DFT results

crystal, space group, system, functional, remark, result, experimental value
monoclinic Na1 P2 S6 Sm1, P21/c, -, r2SCAN+D3, -, a-axis lattice constant 11.512 Å; b lattice parameter 7.295 Å; c 11.025 Å; crystallographic angle β 111.44 °, -
rock-salt CsF, Fm-3m, -, r2SCAN meta-GGA, -, mean atomic volume 27.2 A^3/atom, volume 27.11 Å³/atom (diffraction)
orthorhombic Cs1 O6 Sc1 Se2, Pnma, -, HSE06+D3, -, theoretical minimum vertical gap between the valence and conduction bands 5.92 eV, "optical gap 5.2 eV (298 K, UV-vis diffuse reflectance)"
anatase (TiO2), -, -, MS2, -, mean atomic volume 11.4 A^3/atom, volume 11.36 Å³/atom (diffraction)
AlB2-type TaB2, P6/mmm, -, HSE06 hybrid DFT, -, mean atomic volume 9.0 A^3/atom, volume 8.98 Å³/atom (diffraction)
monoclinic molybdenum fluoride MoF5, C2/m, -, DFT (PBEsol), it relaxed far from the starting structure, ΔH_f -2.47 eV atom⁻¹, "formation enthalpy -1387.4 kJ/mol (monoclinic, 298 K)"
UAs2, P4/nmm, -, "PET-OMATPES (a learned potential that was trained on r2SCAN), at its own relaxed structure and not DFT's", -, ΔH_f -0.88 eV atom⁻¹, formation enthalpy -251 kJ/mol (298 K)
pyrite-type NiSe2, -, -, DFT (PBE), -, mean atomic volume 17.5 A^3/atom, volume 17.67 Å³/atom (diffraction)
linnaeite (Co3S4), -, -, BLYP, -, mean atomic volume 15.8 A^3/atom, volume 14.84 Å³/atom (diffraction)
Ti2SnC MAX phase, P63/mmc, -, rVV10, -, mean atomic volume 15.3 A^3/atom, -
orthorhombic iridium sulfide Ir2S3, Pbcn, -, r2SCAN0, -, ΔH_f -0.69 eV atom⁻¹, formation enthalpy -58.4 kcal/mol (298 K)
cubic zinc chromium oxide ZnCr2O4, Fd-3m, -, HSE06+D3, -, shear modulus (isotropic average) 82.4 GPa; tensile modulus (isotropic) 219 GPa; Poisson coefficient ν in the isotropic approximation 0.326; c11 293 GPa; c12 168 GPa; c13 168 GPa, -
zircon (ZrSiO4), -, -, optB88-vdW, -, B_0 214 GPa, "bulk modulus 224.5 GPa (single crystal, isothermal)"
FeB-type YPt, Pnma, -, rev-vdW-DF2, -, ΔH_f -1.30 eV atom⁻¹, "formation enthalpy -208 kJ/mol (powder, direct synthesis calorimetry at 1473 K)"
orthorhombic calcium magnesium silicide CaMgSi, Pnma, -, BEEF-vdW, -, theoretical band gap 0.00 eV, band gap 0.26 eV (photoemission)
cubic thallium chloride TlCl, Pm-3m, -, LAK, -, shear modulus (isotropic average) 10.2 GPa; tensile modulus (isotropic) 27.4 GPa; Poisson coefficient ν in the isotropic approximation 0.340; c11 47.5 GPa; c12 19.0 GPa; c13 19.0 GPa, "shear modulus 9.24 GPa (CsCl type, 300 K, Hill average from single-crystal constants, ultrasonic pulse), Young's modulus 24 GPa, Poisson's ratio 0.33, C11 40.1 GPa (single crystal), C12 15.3 GPa (single crystal)"
orthorhombic Cs1 Ge1 Se4 Sm1, P212121, -, RPBE, -, mean atomic volume 35.6 A^3/atom, "volume 31.04 Å³/atom (298 K, diffraction)"
C15 LuRh2, Fd-3m, -, OFR2, -, mean atomic volume 16.8 A^3/atom, volume 17.04 Å³/atom (diffraction)
half-Heusler LiCdP, F-43m, -, RPBE, -, mean atomic volume 19.8 A^3/atom, -
NaCl-type GdN, -, -, r2SCAN0, -, spin magnetic moment μ_S on the gadolinium atom 6.97 μB, "GdN (Fm-3m): ordered moment 7 μB (film, 79.4 nm, for Gd, SQUID saturation magnetisation)"
perovskite RbMnF3, -, -, PBE0, -, ΔH_f -2.96 eV atom⁻¹, -
C49 ZrSi2, -, -, r2SCANh, perhaps far from converged in the k-mesh, shear modulus (isotropic average) 105 GPa; tensile modulus (isotropic) 250 GPa; Poisson coefficient ν in the isotropic approximation 0.190; c11 255 GPa; c12 80.3 GPa; c13 90.0 GPa, "Young's modulus 262.82 GPa (293 K), Poisson's ratio 0.22"
monoclinic Bi1 Ge1 Rb1 S4, P21/c, r2SCAN+rVV10 optimized structure, evGW0, -, theoretical band gap 3.12 eV, Bi1 Ge1 Rb1 S4 (monoclinic): band gap 2.23 eV
monoclinic Cl1 Nb1 O8 Pb2 Se2, P21, -, BEEF-vdW, -, ΔH_f -1.47 eV atom⁻¹, -
vysotskite (PdS), -, -, HSEsol, -, a-axis lattice constant 6.386 Å; c 6.558 Å, "a = 6.44, c = 6.64 Å (PdS type)"
FeB-type MnB, Pnma, -, r2SCAN+D4, -, mean atomic volume 8.2 A^3/atom, volume 8.58 Å³/atom (diffraction)
orthorhombic As2O5, -, -, vdW-DF2, -, a-axis lattice constant 4.815 Å; b lattice parameter 8.742 Å; c 8.990 Å, "a = 4.626, b = 8.45, c = 8.646 Å (diffraction, on the paper's own axes)"
triclinic B4 Be4 Na2 O11, P1, -, r2SCANh, -, a-axis lattice constant 8.812 Å; b lattice parameter 12.708 Å; c 15.189 Å; lattice angle α 90.00 °; crystallographic angle β 89.98 °; γ 69.63 °, -
Ag2VI3O11, Pbca, -, BLYP, -, a-axis lattice constant 7.351 Å; b lattice parameter 36.838 Å; c 8.475 Å, -
sylvite (KCl), -, -, revPBE, "of the electrons alone, at long wavelengths", real part of the refractive index 1.47; birefringence Δn 0.000, refractive index 1.474 (at 2700 nm)
CrB-type PrNi, -, -, DFT (PBEsol), -, ΔH_f -0.27 eV atom⁻¹, "formation enthalpy -56.2 kJ/mol, or -0.291 eV/atom (298 K, high temperature calorimetry)"
hcp Dy, P63/mmc, -, rVV10, -, longitudinal sound speed 3.00 km/s; transverse speed of sound 1.72 km/s; T_Debye 180 K, "longitudinal speed of sound 2.96 km/s (298 K), transverse speed of sound 1.78 km/s, Debye temperature 186 K"